We ran LAK on delafossite CuAlO<sub>2</sub> in #166 and found that its orientationally averaged effective hole mass (harmonic average) is 2.805 m0. Experimentally, CuAlO2 (R-3m) has a hole mass of 0.9 m_e (delafossite 3R, single crystal, in the basal plane, 300 K, ARPES).

When tetragonal Li<sub>2</sub>RaTiSe<sub>4</sub> in #121 is calculated with MS0, the orientationally averaged effective hole mass (harmonic average) is 0.825 m0.

When tetragonal Bi<sub>2</sub>O<sub>2</sub>Se in #139 (-1.5% [100] uniaxial strain) is calculated with r2SCAN, the orientationally averaged effective hole mass (harmonic average) is 0.502 m0, the strain energy is 1.665 meV atom⁻¹ and the uniaxial stress (tension positive) is -1.928 GPa. When unstrained Bi2O2Se (I4/mmm) is measured, the hole mass is 0.3 m_e (single crystal, transverse, ARPES).

When triclinic MgAs<sub>4</sub>O<sub>8</sub> in #2 is calculated with r2SCAN (remark: doubtful), the orientationally averaged effective hole mass (harmonic average) is 1.523 m0.